Ga2Sb (P63/mmc), +1.2% uniaxial strain along [0001] by LDA => calculated E<sub>g</sub> 0.0 eV
CoCs<sub>2</sub>S<sub>2</sub>F (P-3m1) by LDA+U => calculated E<sub>g</sub> 1.1 eV
Heusler GaCu<sub>2</sub>Sc by BEEF-vdW => calculated E<sub>g</sub> 0.0 eV
MgCdPt2In2 (P-4m2), -2% biaxial strain in the (001) plane by HSEsol => calculated E<sub>g</sub> 0.0 eV
ordered Al<sub>0.5</sub>In<sub>0.5</sub>P<sub>0.25</sub>As<sub>0.25</sub>Sb<sub>0.5</sub> (Fmm2) by PBEsol => calculated E<sub>g</sub> 0.3 eV
CuAcOTe (P4/nmm), (001) plane strained biaxially by +2%, remaining dimensions unchanged by TM => calculated E<sub>g</sub> 1.1 eV
ordered Mg<sub>0.4</sub>Hg<sub>0.6</sub>Te (I-4m2) by r²SCAN => calculated E<sub>g</sub> 0.7 eV
Al<sub>5</sub>In<sub>2</sub>Sb<sub>4</sub>As<sub>3</sub> (R3m) by N12 => calculated E<sub>g</sub> 0.4 eV
GaVO4 (C2/m) by HSE06 => calculated E<sub>g</sub> 3.7 eV
Nb<sub>2</sub>N (R-3m) by HISS => calculated E<sub>g</sub> 0.0 eV; vs measured: Nb2N (hexagonal, P63/mmc): band gap 0 eV (a metal, no gap)
NiIrY<sub>2</sub>B<sub>2</sub>N<sub>2</sub> (P-4m2) by TPSS => calculated E<sub>g</sub> 0.0 eV
ferruccite (NaBF4) (Cmcm), at 3 GPa by PBE0 => calculated E<sub>g</sub> 11.5 eV
ordered Ba<sub>0.5</sub>Sr<sub>0.5</sub>Se<sub>0.5</sub>Te<sub>0.5</sub> (R3m) by PBEsol+D3 => calculated E<sub>g</sub> 1.5 eV
WCa<sub>3</sub>O<sub>6</sub> (C2/m), -3% axial strain in the [100] direction by HSE06 => calculated E<sub>g</sub> 4.6 eV; vs measured: unstrained WCa3O6 (P21/c): band gap 3.6 eV (powder, diffuse reflectance)
Al<sub>3</sub>NP<sub>2</sub> (Imm2) by HSE06 => calculated E<sub>g</sub> 1.0 eV
ordered NaSn<sub>0.5</sub>Ge<sub>0.5</sub>Br<sub>3</sub> (R3) by HISS (remark: doubtful: the cell's symmetry or starting geometry may have kept it from a lower structure) => calculated E<sub>g</sub> 2.5 eV
TiS2 (C2/m), on the lattice of ZrS2 by HSE06 => calculated E<sub>g</sub> 1.0 eV; vs measured: TiS2 (P-3m1): band gap 0.3 eV (give or take 0.1, an indirect gap, at an unstated temperature, by angle-resolved photoemission, on a nearly stoichiometric sample)
AgLaOS (Cmme) by HSE06 => calculated E<sub>g</sub> 2.6 eV
SnAg<sub>2</sub>CoSe<sub>4</sub> (I-4) by PBEsol+SOC (remark: not the ground state) => calculated E<sub>g</sub> 0.0 eV
Ti3Mo3Ge2Si (P-62m) by HSE12s => calculated E<sub>g</sub> 0.0 eV
GaCuC<sub>4</sub>N<sub>4</sub> (P-43m) by PBEsol => calculated E<sub>g</sub> 3.2 eV
Tl<sub>2</sub>SCl<sub>6</sub> (Immm) by r²SCAN+rVV10 => calculated E<sub>g</sub> 2.2 eV
CuTi<sub>5</sub> (P4/mmm) by r²SCAN+SOC => calculated E<sub>g</sub> 0.0 eV
Pt<sub>3</sub>W (Pm-3m) by HISS => calculated E<sub>g</sub> 0.0 eV
SrCaMgAsBi (Cmc2<sub>1</sub>), same cell size and shape as SrCaMgAsSb by DD-RSH-CAM => calculated E<sub>g</sub> 1.3 eV
TaNbCo6 (Fm-3m) by r²SCAN => calculated E<sub>g</sub> 0.0 eV
MgAl2O4 (Cmcm) by r²SCANh => calculated E<sub>g</sub> 7.1 eV
CdGeAs<sub>2</sub> (I-42d), same cell size and shape as ZnGeAs<sub>2</sub> by GW (G₀W₀@r²SCAN) => calculated E<sub>g</sub> 1.4 eV; vs measured: unstrained CdGeAs2 (I-42d): band gap 0.57 eV
ordered W<sub>0.5</sub>Mo<sub>0.5</sub>Se<sub>2</sub> (Cm), at 4 GPa by HSE06+D3 => calculated E<sub>g</sub> 1.2 eV; vs measured: W0.5Mo0.5Se2 (monolayer, P63/mmc): optical gap 1.63 eV (monolayer, 12 K, photoluminescence)
Na2NiPd2 (C2/m) by HISS => calculated E<sub>g</sub> 0.0 eV
hexagonal perovskite Ta<sub>4</sub>Ba<sub>5</sub>O<sub>15</sub>, (0001) plane strained biaxially by +3%, remaining dimensions unchanged by HSEsol => calculated E<sub>g</sub> 4.3 eV; vs measured: unstrained Ta4Ba5O15 (P-3m1): band gap 3.98 eV (powder, UV-vis diffuse reflectance)
PbZr<sub>3</sub>Ba<sub>4</sub>O<sub>12</sub> (Im-3m) by r²SCANh => calculated E<sub>g</sub> 3.8 eV